{"formula": "γ-MoC", "xc": "DFT-r2SCAN", "net magnetization [μB per atom]": 0.0}
{"formula": "rock salt GeSe", "sg": "Fm-3m", "xc": "DFT-r2SCAN", "theoretical electronic band gap [eV]": 0.0, "measured": "GeSe (orthorhombic, Pnma): band gap = 1.1 eV (indirect)"}
{"formula": "GdHg2F8", "sg": "I-42m", "xc": "DFT-r2SCAN", "net magnetization [μB per atom]": 0.5}
{"formula": "NiHfS2", "sg": "P3m1", "xc": "PBEsol, from the elastic constants", "longitudinal sound velocity v_l (polycrystalline average) [km/s]": 5.24, "S-wave velocity V_S of the polycrystalline aggregate [km/s]": 2.76, "Θ_D (elastic) [K]": 360}
{"formula": "TlCd2GaTe4", "sg": "I-42m", "xc": "DFT-HSE06", "theoretical electronic band gap [eV]": 0.5}
{"formula": "NaBaN", "sg": "P4/nmm", "xc": "DFT-r2SCAN", "formation energy [eV/atom]": -0.1}
{"formula": "Fe4BeB", "sg": "P4/mcc", "case": "double counting: fixed, kelvin: 1200", "xc": "PBEsol+DMFT at 1200 K with a fixed double counting, paramagnetic", "theoretical paramagnetic-phase band gap from dynamical mean-field theory [eV]": 0.0, "DFT+DMFT mass enhancement factor": 2.1, "Sommerfeld parameter γ per f.u. in dynamical mean-field theory (DMFT) [mJ/(mol K²)]": 75.9, "largest long-time local moment (z component, paramagnetic DMFT) [μ_B]": 1.3, "largest instantaneous local magnetic moment along one axis from DMFT [μ_B]": 2.08}
{"formula": "orthorhombic SmVO3", "xc": "DFT-PBE", "V/N [Å3/atom]": 12, "measured": "SmVO3 (Pm-3m): volume = 11.77 Å³/atom (diffraction)"}